According to GGA-PBEsol, Au1 Br2 Cs3 [I4/mmm] has a V/N of 46 Å^3/atom.

According to r²SCAN, Sr2Fe2OS2H2 [I4/mmm] has a V/N of 16 Å^3/atom.

According to HSEsol, Ca2 Ge1 P2 [Cmc2_1] has a V/N of 22 Å^3/atom.

Experiment gives Ag1 In2 (I4/mcm) a volume of 22.17 Å³/atom (diffraction). According to optB88-vdW, Ag1 In2 [P6_3/mmc] has a V/N of 24 Å^3/atom.

At the r²SCAN level, CsNaCaH4 [I4mm] (remark: doubtful: it relaxed to a cell whose proportions differ from the given one's by over 8%) shows a V/N of 22 Å^3/atom.

According to LDA, 1T-HfSe2 [P-3m1] (-2.4% biaxial strain in the (0001) plane) has a V/N of 22 Å^3/atom.

At the MACE-MPA-0+D3(BJ) (machine-learned potential) level, Al1 Te1 [R3m] (at 3 GPa) shows a V/N of 28 Å^3/atom.

According to HSE06, F6 Ge1 Li1 Tl1 [P312] has a V/N of 16 Å^3/atom.